Simulation summary

Compound	Symmetry	Functional	Result	expt.
cubic Fe10AlB3	No. 225	DFT-r2SCAN	site-projected magnetic moment of Al -0.11 μ_B; site-projected magnetic moment of B -0.22 μ_B	-
Nb3Fe8Ga	P3m1	DFT-r2SCAN	site-projected magnetic moment of Ga -0.07 μ_B	-
hexagonal Y2C	No. 194	DFT-r2SCAN	site-projected magnetic moment of Y 0.03 μ_B	-
Ce2USe3S3	P-62m	DFT-r2SCAN	site-projected magnetic moment of Ce 0.56 μ_B; site-projected magnetic moment of U 1.47 μ_B; site-projected magnetic moment of Se -0.10 μ_B; site-projected magnetic moment of S -0.12 μ_B	-
cubic Co2VAl	No. 225	DFT-r2SCAN	site-projected magnetic moment of Co 1.12 μ_B; site-projected magnetic moment of V 0.03 μ_B; site-projected magnetic moment of Al -0.03 μ_B	ordered moment 0.92 μB (for Co)
tetragonal MnFe8	No. 139	DFT-r2SCAN	site-projected magnetic moment of Mn -3.56 μ_B	-
Sr6FeIr2O12	C2/m	r2SCAN+U	site-projected magnetic moment of Fe 3.92 μ_B; site-projected magnetic moment of Ir 0.71 μ_B	-
orthorhombic FeNi2Pt6	No. 69	DFT-r2SCAN	site-projected magnetic moment of Fe 3.46 μ_B; site-projected magnetic moment of Ni 1.02 μ_B	-
Ag2MnSbS4	Pmn21	DFT-r2SCAN	site-projected magnetic moment of Mn 3.93 μ_B; site-projected magnetic moment of Sb -0.05 μ_B	-
cubic Ca4GaAl	No. 216	DFT-r2SCAN	site-projected magnetic moment of Ga 0.19 μ_B	-
Fe2PaHfO8	I-4m2	r2SCAN+U	site-projected magnetic moment of Pa 0.06 μ_B	-
triclinic CsTl2TiI6	No. 1	r2SCAN+U+rVV10	site-projected magnetic moment of Ti 0.97 μ_B	-
trigonal PbMnPuO6	No. 163	DFT-r2SCAN	site-projected magnetic moment of Mn 2.44 μ_B; site-projected magnetic moment of Pu 2.14 μ_B	-
rhombohedral CuZnF6	No. 148	DFT-r2SCAN	site-projected magnetic moment of Cu 0.81 μ_B; site-projected magnetic moment of Zn -0.10 μ_B; site-projected magnetic moment of F 0.04 μ_B	-
tetragonal Zr2MnZn	No. 123	DFT-r2SCAN	site-projected magnetic moment of Zr -0.50 μ_B; site-projected magnetic moment of Mn 3.48 μ_B	-
monoclinic K3SrEu2O6	No. 12	DFT-r2SCAN	site-projected magnetic moment of Eu 5.86 μ_B	-